Simulation summary

V3MoMn4 (Pmmm) was studied in r2SCAN, where its lattice parameter a equals 2.890 angstrom, its cell parameter along the b axis equals 4.088 angstrom, its c-axis length equals 8.164 angstrom, its density equals 8.066 g/cm³, its mean nearest-neighbour (NN) spacing equals 2.474 angstrom and its average distance from Mo to its 8 nearest neighbors equals 2.519 angstrom.
Within r2SCAN, SnZnGeO5 (C2/c) is found to have a lattice parameter a of 7.640 angstrom, a cell parameter along the b axis of 8.367 angstrom, a c-axis length of 7.481 angstrom, a density of 5.367 g/cm³, a mean nearest-neighbour (NN) spacing of 1.822 angstrom and a β angle of the conventional unit cell of 119.4 °.
Within r2SCAN, the Ta_Zr defect (site 2 of 2) in AuZr4C2As (P-6m2) (1 of 16 replaced) is found to have a lattice parameter a of 3.406 angstrom, a c-axis length of 13.22 angstrom, an avg. dopant–NN distance (3 neighbors) of 2.195 angstrom and an atomic volume change ΔΩ/Ω0 of -0.875 %.
Ga4Al2PAs5 (R3) was studied in HSE06, where its lattice parameter a equals 6.889 angstrom, its c-axis length equals 19.65 angstrom, its density equals 4.556 g/cm³, its mean nearest-neighbour (NN) spacing equals 2.420 angstrom and its average distance from As to its 4 nearest neighbors equals 2.454 angstrom.
Within r2SCAN, the Mg_Na defect (site 1 of 2) in sodium tantalum sulfide Na3TaS4 (I-42m) (1 of 15 replaced) is found to have a lattice parameter a of 6.056 angstrom, a c-axis length of 12.03 angstrom, an avg. dopant–NN distance (4 neighbors) of 2.492 angstrom and an atomic volume change ΔΩ/Ω0 of -1.862 %.
Within r2SCAN, the O_F defect (site 4 of 4) in strontium zinc fluoride Sr4Zn3F14 (P-62m) (1 of 28 replaced) is found to have a lattice parameter a of 6.746 angstrom, a c-axis length of 7.118 angstrom, an avg. dopant–NN distance (3 neighbors) of 1.910 angstrom and an atomic volume change ΔΩ/Ω0 of -0.482 %.
YRuIn3 (Pm-3m) was studied in r2SCAN, where its lattice parameter a equals 6.834 angstrom.
The Mg_Ca defect (next to 6 Ca and 8 Pd) in Ca3LaPd4 intermetallic (P4/mmm) (1 of 12 replaced) was studied in r2SCAN, where its lattice parameter a equals 3.544 angstrom, its c-axis length equals 14.04 angstrom, its avg. dopant–NN distance (14 neighbors) equals 3.119 angstrom and its atomic volume change ΔΩ/Ω0 equals -1.566 %.
Within r2SCAN, the Te_Se defect in magnesium indium selenide MgIn2Se4 (I-4) (1 of 20 replaced) is found to have a lattice parameter a of 5.914 angstrom, a c-axis length of 11.70 angstrom, an avg. dopant–NN distance (3 neighbors) of 2.781 angstrom and an atomic volume change ΔΩ/Ω0 of 1.240 %.
Ga2Pt2FeMnTi2 (P-4m2) was studied in r2SCAN, where its lattice parameter a equals 4.302 angstrom and its c-axis length equals 6.268 angstrom.
The Sb_Ti defect in ramsdellite TiO2 (Pnma) (12.5% Sb substitution) was studied in r2SCAN, where its lattice parameter a equals 9.573 angstrom, its cell parameter along the b axis equals 3.000 angstrom, its c-axis length equals 4.877 angstrom, its avg. dopant–NN distance (6 neighbors) equals 2.019 angstrom and its atomic volume change ΔΩ/Ω0 equals 2.984 %.
The Se_Nb defect in palmierite-type Nb2Ba3O8 (1 of 4 replaced) was studied in PBEsol, where its lattice parameter a equals 5.997 angstrom, its c-axis length equals 21.08 angstrom, its avg. dopant–NN distance (4 neighbors) equals 1.792 angstrom and its atomic volume change ΔΩ/Ω0 equals -0.875 %.
Within r2SCAN, the hafnium tantalum carbide HfTa3C4 (I4/mmm) is found to have a lattice parameter a of 4.500 angstrom and a c-axis length of 9.000 angstrom.
double half-Heusler InNi2Ti2Sb was studied in HSE06, where its lattice parameter a equals 5.879 angstrom, its c-axis length equals 11.78 angstrom, its density equals 7.337 g/cm³, its mean nearest-neighbour (NN) spacing equals 2.532 angstrom and its average distance from Ti to its 4 nearest neighbors equals 2.548 angstrom.
Within r2SCAN+D3(BJ), Zr substituting for Ti (site 1 of 2) in NbTi2SnS8 (C2) (1 in 8) is found to have a lattice parameter a of 11.50 angstrom, a cell parameter along the b axis of 7.076 angstrom, a c-axis length of 6.126 angstrom, an avg. dopant–NN distance (6 neighbors) of 2.547 angstrom and an atomic volume change ΔΩ/Ω0 of 1.125 %.
The As_O defect (4-fold site) in bismuth indium oxide Bi3InO6 (R-3) (1 of 24 replaced) was studied in r2SCAN, where its lattice parameter a equals 10.41 angstrom, its c-axis length equals 10.86 angstrom, its avg. dopant–NN distance (4 neighbors) equals 2.780 angstrom and its atomic volume change ΔΩ/Ω0 equals 3.415 %.
SnCdAsSb (R3m) was studied in r2SCAN, where its lattice parameter a equals 4.476 angstrom, its c-axis length equals 21.89 angstrom, its density equals 5.609 g/cm³, its mean nearest-neighbour (NN) spacing equals 2.662 angstrom and its shortest nearest-neighbor distance equals 2.573 angstrom.
MoAu4 intermetallic (I4/m) was studied in r2SCAN, where its lattice parameter a equals 6.430 angstrom, its c-axis length equals 4.125 angstrom, its density equals 17.21 g/cm³, its mean nearest-neighbour (NN) spacing equals 2.843 angstrom and its average distance from Mo to its 12 nearest neighbors equals 2.876 angstrom.
The Ti_Ta defect in 1T-TaS2 (P-3m1) (1 of 9 replaced) was studied in r2SCAN+D3(BJ), where its lattice parameter a equals 3.367 angstrom, its c-axis length equals 5.905 angstrom, its avg. dopant–NN distance (6 neighbors) equals 2.439 angstrom and its atomic volume change ΔΩ/Ω0 equals -0.052 %.
Within r2SCAN, the Pb_In defect (site 3 of 3) in AlIn3As2Sb2 (Pm) (1 of 12 replaced) is found to have a lattice parameter a of 7.658 angstrom, a cell parameter along the b axis of 4.444 angstrom, a c-axis length of 7.674 angstrom, an avg. dopant–NN distance (4 neighbors) of 2.869 angstrom and an atomic volume change ΔΩ/Ω0 of 1.272 %.
the lanthanum rhodium arsenide La2RhAs2 (P63/mmc) was studied in r2SCAN, where its lattice parameter a equals 4.289 angstrom, its c-axis length equals 15.74 angstrom, its density equals 7.028 g/cm³, its mean nearest-neighbour (NN) spacing equals 2.840 angstrom and its shortest nearest-neighbor distance equals 2.476 angstrom.
Within r2SCAN, V5Mo4 intermetallic (I4/mmm) is found to have a lattice parameter a of 9.154 angstrom, a c-axis length of 3.053 angstrom, a density of 8.289 g/cm³, a mean nearest-neighbour (NN) spacing of 2.635 angstrom and a shortest nearest-neighbor distance of 2.627 angstrom.
The Ga_Cd defect in Mg2Ag3Cd3 intermetallic (P-6m2) (1 of 9 replaced) was studied in r2SCAN, where its lattice parameter a equals 6.034 angstrom, its c-axis length equals 4.743 angstrom, its avg. dopant–NN distance (12 neighbors) equals 2.961 angstrom and its atomic volume change ΔΩ/Ω0 equals -0.807 %.
The Be_Zn defect in chalcopyrite SnZnAs2 (I-42d) (1 of 8 replaced) was studied in r2SCAN, where its lattice parameter a equals 5.837 angstrom, its c-axis length equals 11.69 angstrom, its avg. dopant–NN distance (4 neighbors) equals 2.318 angstrom and its atomic volume change ΔΩ/Ω0 equals -1.545 %.
La3Au3Bi4 intermetallic (I-43d) was studied in r2SCAN, where its lattice parameter a equals 10.39 angstrom.
Cu substituting for Pd in Fe3PtPdNi3 (P4mm) (1 in 4) was studied in r2SCAN, where its lattice parameter a equals 3.644 angstrom, its c-axis length equals 7.393 angstrom, its avg. dopant–NN distance (12 neighbors) equals 2.569 angstrom and its atomic volume change ΔΩ/Ω0 equals -1.011 %.
Within r2SCAN, Bi substituting for Pt (next to 6 Te) in Pt2Te3 (C2/m) (1 in 12) is found to have a lattice parameter a of 6.992 angstrom, a cell parameter along the b axis of 4.037 angstrom, a c-axis length of 18.70 angstrom, an avg. dopant–NN distance (6 neighbors) of 3.032 angstrom and an atomic volume change ΔΩ/Ω0 of 5.342 %.
Within r2SCAN, Sn substituting for In (site 3 of 5) in In5Ga3P8 (Cm) (1 in 15) is found to have a lattice parameter a of 7.050 angstrom, a cell parameter along the b axis of 4.069 angstrom, a c-axis length of 26.68 angstrom, an avg. dopant–NN distance (4 neighbors) of 2.539 angstrom and an atomic volume change ΔΩ/Ω0 of 0.651 %.
Within r2SCAN, LiP (P21/c) is found to have a lattice parameter a of 5.600 angstrom, a cell parameter along the b axis of 4.948 angstrom and a c-axis length of 10.24 angstrom. In the lab, it shows a = 5.582, b = 4.94, c = 10.255 Å (on the paper's own axes).
Within r2SCAN, the N_B defect in lanthanum platinum zinc boride La3Pt9ZnB2 (P-3m1) (1 of 4 replaced) is found to have a lattice parameter a of 5.810 angstrom, a c-axis length of 9.334 angstrom, an avg. dopant–NN distance (6 neighbors) of 2.207 angstrom and an atomic volume change ΔΩ/Ω0 of 0.293 %.
Within r2SCAN, HgCd3S3Se (Amm2) is found to have a lattice parameter a of 4.214 angstrom, a cell parameter along the b axis of 8.421 angstrom and a c-axis length of 11.89 angstrom.
Within PBEsol, the Ag_Au defect (next to 2 Au, 2 In and 6 Ni) in Ni2Au2In intermetallic (C2/c) (1 of 12 replaced) is found to have a lattice parameter a of 7.106 angstrom, a cell parameter along the b axis of 12.50 angstrom, a c-axis length of 4.387 angstrom, an avg. dopant–NN distance (10 neighbors) of 2.712 angstrom and an atomic volume change ΔΩ/Ω0 of -0.011 %.